{"formula": "Mg5Sc3", "sg": "Cmmm", "case": "Ta substituting for Sc (14-fold site), 1 in 12", "xc": "r2SCAN meta-GGA", "substitutional energy [eV]": 1.71}
{"formula": "skippenite (Bi2Se2Te)", "sg": "R-3m", "xc": "DD-r²SCANH", "theoretical widest gap in the density of states around EF [eV]": 1.202, "theoretical highest occupied to lowest unoccupied eigenvalue gap [eV]": 1.202, "experiment": "Bi2Se2Te (alloy, R-3m): band gap 0.25 eV (ARPES at 10-80 K)"}
{"formula": "cubic vanadium metal", "sg": "Im3̄m", "case": "Co_{V} defect, 12.5% Co", "xc": "HSE06 hybrid DFT", "mean density of states in a window of roughly ±0.4 eV centred on EF [states/eV per atom]": 0.893}
{"formula": "tetragonal Ti₂Ru₃Al", "sg": "P4/mmm", "case": "(101) facet, 8.6 Å film", "xc": "DFT (PBEsol)", "mean density of states in a window of roughly ±0.2 eV centred on EF [states/eV per atom]": 0.500}
{"formula": "monoclinic V₄Cr₃", "sg": "Cm", "case": "(010) facet, 4.3 Å film", "xc": "HSE06 hybrid DFT", "theoretical bandgap [eV]": 0.00}
{"formula": "TiTa6Nb2", "sg": "P-3m1", "xc": "r²SCAN+D3(BJ)", "volume [Å³/atom]": 17.6}
{"formula": "Cu2ZnSiS3Se", "sg": "Cm", "case": "(010) surface, 14.8 Å film", "xc": "HSE06 hybrid DFT", "surface energy σ [J m⁻²]": 0.47}
{"formula": "triclinic Zn₇S₆Te", "sg": "P1", "case": "P_{S} defect (site 5 of 6), 1 in 12", "xc": "HSE06 hybrid DFT", "theoretical highest occupied to lowest unoccupied eigenvalue gap [eV]": 0.000}
{"formula": "SrBi2O4", "sg": "R-3m", "case": "Ge substituting for Bi, 1 in 8", "xc": "DFT-LDA", "remark": "doubtful: the moment doesn't fit the electron count, so bands are partly filled on this k-mesh", "net magnetic moment of the simulation cell (spin only) [Bohr magnetons]": 0.555, "max. atomic spin moment ms [Bohr magnetons]": 0.053}
{"formula": "orthorhombic NaLiTe", "sg": "Pnma", "case": "(001) facet, 8.3 Å film", "xc": "HSE06 hybrid DFT", "theoretical bandgap [eV]": 2.79}
{"formula": "tetragonal RhCo₄Al₅", "sg": "P4/mmm", "xc": "DFT (PBEsol)", "mean density of states in a window of roughly ±0.2 eV centred on EF [states/eV per atom]": 0.475, "G_VRH [GPa]": 116.4, "isotropic Young's modulus in the Voigt–Reuss–Hill (VRH) scheme [GPa]": 291.9, "elastic stiffness coefficient c11 [GPa]": 304.0, "elastic stiffness coefficient c12 [GPa]": 151.3, "elastic stiffness coefficient c13 [GPa]": 134.7}
{"formula": "L12 TiAl3", "sg": "Pm-3m", "case": "Ir substituting for Ti, 25% Ir", "xc": "PBEsol+DMFT", "maximum long-time d-shell magnetic moment in the paramagnetic phase [Bohr magnetons]": 0.215, "maximum instantaneous local moment of a d shell [Bohr magnetons]": 1.685}
{"formula": "paraguanajuatite (dibismuth triselenide)", "case": "Y_{Bi} defect, 1 in 14", "xc": "RS-DDH", "theoretical widest gap in the density of states around EF [eV]": 0.962, "theoretical highest occupied to lowest unoccupied eigenvalue gap [eV]": 0.962, "experiment": "undoped Bi2Se3 (quintuple-layer structure, R-3m): band gap 0.3 eV (ARPES)"}
{"formula": "monoclinic Ir₂Al₈Ge", "sg": "C2/m", "case": "Sn_{Al} defect (15-fold site), 12.5% Sn", "xc": "r²SCAN+SOC", "mean density of states in a window of roughly ±0.4 eV centred on EF [states/eV per atom]": 0.189}
{"formula": "orthorhombic Pd₂AuCu₂", "sg": "Cmcm", "xc": "EAM (force field)", "remark": "doubtful: it relaxed to a cell whose proportions differ from the given one's by over 8%", "bulk modulus [GPa]": 150}
{"formula": "orthorhombic BiSnO₂Br", "sg": "Fmm2", "xc": "DFT (PBEsol)", "electron effective mass [mₑ]": 0.27}